With PBE, we obtain for FeCl2 (ferrous chloride) [#136] (-1.6% biaxial strain in the (001) plane) (remark: not the ground state) a net spin moment of 1.33 Bohr magnetons per atom. In the lab, unstrained FeCl2 (R-3m) shows a saturation moment per atom of 1.467 μB (single crystal, in a saturating field, 4.2 K, saturation magnetisation above the metamagnetic transition). With PET-OMat-S (machine-learned potential), we obtain for Mg3FeB8 [Cmmm] (+0.5% biaxial strain in the (001) plane) an energy relative to the unstrained structure of 0.557 meV atom⁻¹ and a half-trace of the in-plane stress tensor (compression negative) of 1.937 GPa. With PBE, we obtain for AgPd [#156] (+1.2% biaxial strain in the (11-20) plane) an εzz (z normal to the (11-20) plane) of -1.061 %. With LDA, we obtain for defect chalcopyrite CdGa2Te4 [I-4] a unit-cell parameter a of 6.028 Å, a unit cell dimension c of 11.71 Å, a density of 5.950 g/cm³ and a nearest-neighbor distance averaged over all atoms of 2.637 Å. Experiment gives it a = 6.093, c = 11.81 Å (defect chalcopyrite, 298 K) and a density of 5.77 g/cm³ (defect chalcopyrite). Calculations on rock-salt indium nitride with LDA (remark: doubtful) yield a N(E) within ~0.2 eV of EF of 0.031 states/eV per atom. With PBEsol, we obtain for MgZnO2 [#166] a unit-cell parameter a of 3.002 Å, a unit cell dimension c of 29.35 Å, a density of 5.292 g/cm³, a nearest-neighbor distance averaged over all atoms of 2.113 Å, a shortest Mg nearest-neighbour distance of 2.098 Å and a maximum first-shell bond length around magnesium of 2.115 Å. With r2SCAN, we obtain for GaB12C2 [#166] (remark: doubtful: it includes the strain energy of another functional's geometry) an enthalpy of formation of 0.00 eV per atom. With PBEsol, we obtain for YSi3 [#221] (at 10 GPa) (remark: doubtful) a N(E) within ~0.2 eV of EF of 0.447 states/eV per atom. Calculations on TiMoSi2 [#25] with PET-OMat-S (machine-learned potential) yield an enthalpy of formation of -0.39 eV per atom. With rev-vdW-DF2, we obtain for Hf2Si3C4Ge [#160] an enthalpy of formation of -0.06 eV per atom. With r2SCAN, we obtain for SnGe2Te3 [#8] a calculated direct band gap of 0.629 eV. With MACE-MPA-0+D3(BJ) (machine-learned potential), we obtain for PbHgTe2 [#160] (+2.4% biaxial strain in the (0001) plane) an atomic volume of 37.3 Å^3/atom.